First-principles data

[r²SCAN] Ba2CePaN4 (P2/m): saturation magnetization = 0.024 T, spin polarization at EF = 40 %
[r²SCAN+rVV10] FeLa₄Cl₅ (C2/m): saturation magnetization = 0.039 T, spin polarization at EF = 34 %
[r²SCAN] Ag₅CaF₈ (I4̄): saturation magnetization = 0.062 T
[r²SCAN+U] Pu₂Cl₃F₂ (C2/m): saturation magnetization = 0.78 T
[r²SCAN] U₃PaRb₂O₁₂ (R3̄m): saturation magnetization = 0.033 T, spin polarization at EF = 100 %
[r²SCAN+U] PuUSr₂O₆ (P2₁/c): saturation magnetization = 0.44 T
[r²SCAN] PtCo₃ (Pm3̄m): saturation magnetization = 1.52 T, spin polarization at EF = -67 %; vs experiment: PtCo3 (phase not stated): saturation magnetisation = 1.382 T (chemically ordered)
[r²SCAN] Co₅Ti₆ (Cmmm): saturation magnetization = 0.18 T, spin polarization at EF = 44 %
[r²SCAN+rVV10] CuMnFeTe3 (P21/m): saturation magnetization = 0.052 T, spin polarization at EF = 35 %
[r²SCAN+U] V₂AlScO₆ (P1): saturation magnetization = 0.46 T
[r²SCAN] LaCo2As2 (I4/mmm): saturation magnetization = 0.27 T, spin polarization at EF = -2 %; vs experiment: saturation moment per atom = 0.2 μB (single crystal, 2 K, magnetization against field)
[r²SCAN] Ti4AlBi2 (I4/mcm): saturation magnetization = 0.31 T, spin polarization at EF = -18 %